Compound & Space group & System & Theory & Remark & Result & experiment \\
\hline
Cs3TaSe4 & I-42m & at 1.5 GPa & GGA-PBEsol & - & orientationally averaged effective hole mass (harmonic average) 1.579 m_e & - \\
Ta3Nb7 & C2/m & +0.5% biaxial strain in the (010) plane & GGA-PBEsol & - & volume per atom 17.6 Å³/atom & - \\
UNi$_{2}$Ge$_{2}$ & I4/mmm & - & r²SCAN & not the ground state; doubtful & volume per atom 16.2 Å³/atom & volume 15.96 Å³/atom (diffraction) \\
Rb$_{2}$KAu$_{3}$Sb$_{2}$ & R$\bar{3}$m & - & r²SCAN & - & formation energy per atom -0.54 eV per atom & - \\
Cu2Al & I4/mmm & on the lattice of Ni2Al & r²SCAN & - & mean distance to the closest neighbouring atom 2.440 Å; Cu-site bond length averaged over the 8 nearest neighbours 2.443 Å & - \\
CdHgS$_{2}$ & P4/mmm & - & r²SCAN & - & bulk elastic modulus 80 GPa & - \\
SrRuO3 & I4/mcm & at 4.5 GPa & BEEF-vdW & - & volume per atom 12.3 Å³/atom & SrRuO3 (Pnma) at ambient pressure: volume 12.08 Å³/atom (diffraction) \\
Sc4Mn2Fe2Si3Ge & Pm & - & HSE06 & - & density of states within about 0.4 eV of the Fermi energy 0.325 states/eV per atom; spin polarization ratio near the Fermi energy -38.57 %; largest single-site spin moment (m$_{max}$) 3.944 μ_B & - \\
K$_{3}$Na$_{2}$AuO$_{2}$Te & P$\bar{4}$m2 & under biaxial strain of +1% in the (001) plane & r²SCAN & - & volume per atom 27.2 Å³/atom & - \\
Mo$_{2}$RuTe$_{4}$ & P$\bar{1}$ & - & GGA-PBEsol & - & calculated lowest direct bandgap 0.155 eV & - \\
CaLa2RhO6 & R-3 & -1.5% biaxial strain in the (0001) plane & GGA-PBEsol & doubtful: the average over energy may be far from the value at the Fermi level itself, and can even change the other way & density of states within about 0.2 eV of the Fermi energy 0.534 states/eV per atom & - \\
Pb$_{3}$CdTe$_{4}$ & R$\bar{3}$m & under biaxial strain of -1.2% in the (0001) plane & HSE06 & - & a-axis lattice constant 4.478 Å; unit-cell parameter c 44.86 Å; ρ$_{calc}$ 7.960 g/cm^3; mean distance to the closest neighbouring atom 3.165 Å; shortest bond length from Pb to its first coordination sphere 3.224 Å; longest Pb–neighbour distance in the first coordination sphere 3.248 Å & - \\
Nb$_{2}$MoRu & Fm$\bar{3}$m & - & GGA-PBEsol & - & a-axis lattice constant 6.324 Å; ρ$_{calc}$ 10.05 g/cm^3; mean distance to the closest neighbouring atom 2.739 Å & - \\
TaZn$_{3}$ & I4/mmm & - & GGA-PBEsol & - & elastic stiffness coefficient c$_{33}$ 175.0 GPa; elastic stiffness coefficient c$_{44}$ 61.50 GPa; Hill-averaged Poisson ratio 0.319; v$_{L}$ (polycrystal) 4.504 km s⁻¹; v$_{t}$ (polycrystal) 2.321 km s⁻¹; θ$_{D}$ from elastic constants 316.1 K & - \\
ZrTi3Se8 & R-3m & - & rVV10 & - & calculated energy band gap 0.00 eV & - \\
Nb7Ni & Im-3m & on the lattice of V7Ni & BEEF-vdW & - & bulk elastic modulus 440 GPa & - \\
NbMo$_{3}$Se$_{6}$Te$_{2}$ & P3m1 & under biaxial strain of -1.6% in the (0001) plane & r2SCAN+D3(BJ) & - & a-axis lattice constant 3.344 Å; unit-cell parameter c 26.59 Å; ρ$_{calc}$ 7.157 g/cm^3; mean distance to the closest neighbouring atom 2.568 Å; shortest bond length from Mo to its first coordination sphere 2.522 Å; longest Mo–neighbour distance in the first coordination sphere 2.699 Å & - \\
CoNi$_{2}$CuSn$_{4}$ & P3m1 & [0001], [11$\bar{2}$0] shear strain component = +1.12% & HSE06 & - & calculated energy band gap 0.00 eV & - \\
PdF$_{2}$ & P4$_{2}$/mnm & cell parameters taken from NiF$_{2}$ & GGA-PBEsol & - & density of states within about 0.2 eV of the Fermi energy 0.667 states/eV per atom & - \\
NaCuSe & P6$_{3}$/mmc & - & vdW-DF3-opt2 & - & bulk elastic modulus 43 GPa & - \\
Ca$_{2}$ZnO$_{3}$ & P$\bar{3}$m1 & - & vdW-DF-C09 & - & calculated lowest direct bandgap 3.399 eV & - \\
SnHgZn$_{2}$S$_{4}$ & I$\bar{4}$2m & under biaxial strain of -3% in the (001) plane, other dimensions fixed & r²SCAN & - & calculated lowest direct bandgap 1.613 eV & - \\
MoP & P6$_{3}$/mmc & under biaxial strain of -1% in the (0001) plane & GGA-PBEsol & without LO-TO splitting & highest optical phonon frequency at Γ 467 1/cm & unstrained MoP (P-6m2): highest zone-centre phonon 409 cm⁻¹ (single crystal, Raman at room temperature) \\
In$_{5}$N$_{2}$Sb$_{3}$ & Imm2 & - & LDA & - & density of states within about 0.2 eV of the Fermi energy 0.248 states/eV per atom & - \\
Cr$_{7}$Ga$_{3}$ & C2/m & - & GGA-PBEsol & doubtful & volume per atom 12.5 Å³/atom & - \\
Nb$_{6}$W & C2/m & - & TASK & - & density of states within about 0.2 eV of the Fermi energy 1.133 states/eV per atom & - \\
Ag$_{4}$SiGeS$_{6}$ & Cm & under 4 GPa pressure & TPSS & - & calculated energy band gap 1.02 eV & - \\
zinc-blende MgSe & F$\bar{4}$3m & under biaxial strain of +3% in the (001) plane & r²SCAN & - & volume per atom 26.6 Å³/atom & - \\
NiPd$_{3}$Ge$_{4}$ & Pm & - & r²SCAN & - & Ni-site bond length averaged over the 10 nearest neighbours 2.653 Å & - \\
HgZnSSe & P63mc & - & vdW-DF-C09 & - & electron effective mass m* 0.04 m_e & - \\
ZrAg$_{3}$ & P4/nmm & - & LDA & doubtful: it includes the strain energy of another functional's geometry & formation energy per atom -0.01 eV per atom & - \\
SiO$_{2}$ & P2$_{1}$/c & under biaxial strain of -1.5% in the (100) plane & GGA-PBEsol & - & electron effective mass m* 0.57 m_e & SiO2 (amorphous): electron mass 0.5 m_e (film, tunnelling effective mass, thermally grown thin oxide, Fowler-Nordheim tunnelling) \\